PBEsol run on ordered InP0.2As0.8 [Cm] finished: calculated band gap = 0.0 eV
LDA run on beta-ZrSi [Cmcm] finished: mean density of states in a window of roughly ±0.2 eV centred on E_F = 0.263 states/eV per atom
PBE run on NiAs-type MoN, +0.5% (0001) biaxial strain finished: average volume per atom = 10 Å^3/atom [measured: unstrained MoN (P63mc): volume = 10.01 Å³/atom (diffraction)]
PBE run on YLuO3 [R32], +1% (11-20) biaxial strain (remark: doubtful) finished: hole effective mass (harmonic mean over directions) = 2.283 m0
PBE+U run on Ba2RuCoO6 [P3m1] finished: average volume per atom = 14 Å^3/atom
LDA run on ordered ZnS0.5Se0.5 [P3m1], +2.4% (0001) biaxial strain finished: calculated lowest direct band-gap energy E_dir = 1.242 eV
r2SCAN run on ZnSiN2 [R3m], at 5 GPa finished: lattice constant a = 3.027 angstrom, lattice parameter c = 15.42 angstrom, crystal density = 4.947 g cm⁻³, mean nearest-neighbor separation = 1.763 angstrom, smallest first-neighbour distance of silicon = 1.636 angstrom, first-shell Si bond distance (max.) = 1.636 angstrom
PBE run on Cs2O6IBr [Cm], -3% (001) biaxial strain finished: calculated band gap = 2.9 eV